Calculated properties

CsRbPdIBr5 (space group Imm2) / SevenNet-0 (machine-learned potential) / shear modulus (Hill average) 2.53 GPa / Young's modulus (Hill average) 6.97 GPa / Poisson's ratio (Hill average) 0.376 / longitudinal speed of sound in a polycrystal 1.732 km/s / transverse speed of sound in a polycrystal 0.771 km/s / elastic Debye temperature 77.83 K
TaOS (space group Cmmm) / MACE-MPA-0 (machine-learned potential) / shear modulus (Hill average) 75.29 GPa / Young's modulus (Hill average) 196.0 GPa / Poisson's ratio (Hill average) 0.302 / longitudinal speed of sound in a polycrystal 5.692 km/s / transverse speed of sound in a polycrystal 3.033 km/s / elastic Debye temperature 404.7 K
CuGaLi<sub>6</sub> (space group P-6m2) / PET-OMAD-S (machine-learned potential) / shear modulus (Hill average) 9.32 GPa / Young's modulus (Hill average) 24.80 GPa / elastic constant C11 35.08 GPa / elastic constant C12 24.53 GPa / elastic constant C13 9.50 GPa / elastic constant C33 63.21 GPa
ordered Au<sub>3</sub>Sn<sub>0.5</sub>Ge<sub>0.5</sub> (space group Pmm2) / PET-OMAD-S (machine-learned potential) / shear modulus (Hill average) 18.66 GPa / Young's modulus (Hill average) 53.36 GPa / Poisson's ratio (Hill average) 0.429 / longitudinal speed of sound in a polycrystal 3.069 km/s / transverse speed of sound in a polycrystal 1.079 km/s / elastic Debye temperature 139.9 K
Ba2HfZrO6 (space group P4/mmm) / r²SCAN / shear modulus (Hill average) 104.8 GPa / Young's modulus (Hill average) 260.1 GPa / elastic constant C11 329.7 GPa / elastic constant C12 86.06 GPa / elastic constant C13 86.04 GPa
B1-molybdenum mononitride (space group Fm-3m) / PET-OMat-S (machine-learned potential) (remark: doubtful: the cell is unstable against strain in DFT) / shear modulus (Hill average) 63.07 GPa / Young's modulus (Hill average) 176.8 GPa / Poisson's ratio (Hill average) 0.402 / longitudinal speed of sound in a polycrystal 6.561 km/s / transverse speed of sound in a polycrystal 2.657 km/s / elastic Debye temperature 412.8 K; vs experiment: MoN (P63mc): shear modulus = 190 GPa (ultrasonic sound velocities)
Ga<sub>2</sub>N<sub>3</sub>Y (space group P-3m1) / DFT-LDA / shear modulus (Hill average) 93.21 GPa / Young's modulus (Hill average) 243.4 GPa / elastic constant C11 369.3 GPa / elastic constant C12 146.9 GPa / elastic constant C13 106.6 GPa
Ge<sub>2</sub>Ni<sub>3</sub>PdSi<sub>2</sub> (space group Pm) / PET-OMat-S (machine-learned potential) / shear modulus (Hill average) 52.90 GPa / Young's modulus (Hill average) 141.2 GPa / Poisson's ratio (Hill average) 0.334 / longitudinal speed of sound in a polycrystal 5.368 km/s / transverse speed of sound in a polycrystal 2.679 km/s / elastic Debye temperature 374.6 K
Ti2N2O (space group Cmc21) / GGA-PBEsol / shear modulus (Hill average) 28.02 GPa / Young's modulus (Hill average) 77.09 GPa / Poisson's ratio (Hill average) 0.376 / longitudinal speed of sound in a polycrystal 7.014 km/s / transverse speed of sound in a polycrystal 3.131 km/s
Cu<sub>2</sub>HgO<sub>4</sub> (space group I4<sub>1</sub>/amd) / SevenNet-0 (machine-learned potential) / shear modulus (Hill average) 15.26 GPa / Young's modulus (Hill average) 41.50 GPa / elastic constant C11 117.8 GPa / elastic constant C12 23.36 GPa / elastic constant C13 29.11 GPa / elastic constant C33 62.13 GPa
L12 Pd<sub>3</sub>V / SevenNet-l3i5 (machine-learned potential) (remark: not the ground state) / shear modulus (Hill average) 66.14 GPa / Young's modulus (Hill average) 176.6 GPa / elastic constant C11 234.0 GPa / elastic constant C12 150.7 GPa / elastic constant C44 90.19 GPa / Poisson's ratio (Hill average) 0.335; vs experiment: Pd3V (I4/mmm): shear modulus = 75.5 GPa (ultrasonic sound velocities at 10 MHz)
La2Au4AgPb (space group R-3m) / MACE-MPA-0 (machine-learned potential) / shear modulus (Hill average) 11.78 GPa / Young's modulus (Hill average) 33.38 GPa / elastic constant C11 86.65 GPa / elastic constant C12 60.26 GPa / elastic constant C13 54.79 GPa / elastic constant C33 93.29 GPa
L10 CoPt (space group P4/mmm) / PET-OMat-S (machine-learned potential) / shear modulus (Hill average) 99.27 GPa / Young's modulus (Hill average) 244.7 GPa / elastic constant C11 347.7 GPa / elastic constant C12 36.71 GPa / elastic constant C13 96.54 GPa / elastic constant C33 225.1 GPa; vs experiment: CoPt (phase not stated): Young's modulus = 196.13 GPa (tempered after quenching, partly ordered)
alpha-elemental tin / GFN1-xTB (tight binding) / shear modulus (Hill average) 16.06 GPa / Young's modulus (Hill average) 44.15 GPa / elastic constant C11 74.84 GPa / elastic constant C12 50.69 GPa / elastic constant C44 19.44 GPa / Poisson's ratio (Hill average) 0.375; vs experiment: C11 = 69 GPa (inelastic neutron scattering), C12 = 29 GPa (diamond), C44 = 36.2 GPa (semiconducting form); Sn (I41/amd): shear modulus = 20 GPa, Poisson's ratio = 0.33 (293 K, annealed); Sn (tetragonal (white tin), I41/amd): Young's modulus = 53 GPa
B1 hafnium(III) nitride / MACE-MPA-0 (machine-learned potential) / shear modulus (Hill average) 128.6 GPa / Young's modulus (Hill average) 335.1 GPa / elastic constant C11 505.9 GPa / elastic constant C12 172.2 GPa / elastic constant C44 108.0 GPa / Poisson's ratio (Hill average) 0.303; vs experiment: shear modulus = 202 GPa (cubic), Young's modulus = 420 GPa (ceramic, 298 K, 5% porosity), C11 = 679 GPa (295 K, neutron scattering), C12 = 119 GPa (295 K, neutron scattering), C44 = 150 GPa (295 K, neutron scattering), Poisson's ratio = 0.25 (cubic)
NVW (space group P4/nmm) / PET-OMAD-S (machine-learned potential) / shear modulus (Hill average) 135.0 GPa / Young's modulus (Hill average) 352.5 GPa / elastic constant C11 474.3 GPa / elastic constant C12 345.0 GPa / elastic constant C13 147.9 GPa / elastic constant C33 514.1 GPa
Cr<sub>2</sub>HfN<sub>3</sub> (space group I4/mmm) / PET-OMat-S (machine-learned potential) / shear modulus (Hill average) 98.62 GPa / Young's modulus (Hill average) 254.1 GPa / elastic constant C11 363.0 GPa / elastic constant C12 128.6 GPa / elastic constant C13 95.86 GPa / elastic constant C33 433.1 GPa
Ga<sub>4</sub>N<sub>3</sub>P (space group P-43m) / r2SCAN+SOC / shear modulus (Hill average) 89.04 GPa / Young's modulus (Hill average) 223.8 GPa / elastic constant C11 229.8 GPa / elastic constant C12 114.7 GPa / elastic constant C44 119.3 GPa / Poisson's ratio (Hill average) 0.256
Al<sub>2</sub>CoRu (space group P4/mmm) / PET-OMat-S (machine-learned potential) / shear modulus (Hill average) 102.1 GPa / Young's modulus (Hill average) 257.6 GPa / elastic constant C11 275.9 GPa / elastic constant C12 118.3 GPa / elastic constant C13 133.9 GPa / elastic constant C33 303.9 GPa
GaInSb2 (space group C2/m) / SevenNet-0 (machine-learned potential) / shear modulus (Hill average) 13.07 GPa / Young's modulus (Hill average) 35.29 GPa / Poisson's ratio (Hill average) 0.350 / longitudinal speed of sound in a polycrystal 2.894 km/s / transverse speed of sound in a polycrystal 1.390 km/s / elastic Debye temperature 156.5 K
cadmium(II) telluride (CdTe) / GGA-PBE / shear modulus (Hill average) 13.36 GPa / Young's modulus (Hill average) 35.59 GPa / elastic constant C11 46.15 GPa / elastic constant C12 29.89 GPa / elastic constant C44 18.63 GPa; vs experiment: shear modulus = 14.2 GPa, Young's modulus = 36.5 GPa (polycrystal, 298 K, hot-pressed), C11 = 53.3 GPa (single crystal, 293 K, ultrasonic), C12 = 36.5 GPa (zinc blende), C44 = 19.94 GPa (zincblende, 298 K)
ordered CuIn<sub>0.75</sub>Al<sub>0.25</sub>O<sub>2</sub> (space group C2/m) / SevenNet-l3i5 (machine-learned potential) / shear modulus (Hill average) 41.27 GPa / Young's modulus (Hill average) 112.1 GPa / Poisson's ratio (Hill average) 0.358 / longitudinal speed of sound in a polycrystal 5.604 km/s / transverse speed of sound in a polycrystal 2.638 km/s / elastic Debye temperature 374.1 K
YInN2 (space group R-3m) / PET-OMat-S (machine-learned potential) / shear modulus (Hill average) 89.90 GPa / Young's modulus (Hill average) 225.9 GPa / elastic constant C11 295.1 GPa / elastic constant C12 95.20 GPa / elastic constant C13 80.91 GPa / elastic constant C33 288.3 GPa
As<sub>6</sub>In<sub>7</sub>P (space group R3) / PET-OMat-S (machine-learned potential) / shear modulus (Hill average) 26.69 GPa / Young's modulus (Hill average) 67.81 GPa / elastic constant C11 90.43 GPa / elastic constant C12 31.39 GPa / elastic constant C13 25.69 GPa / elastic constant C33 96.22 GPa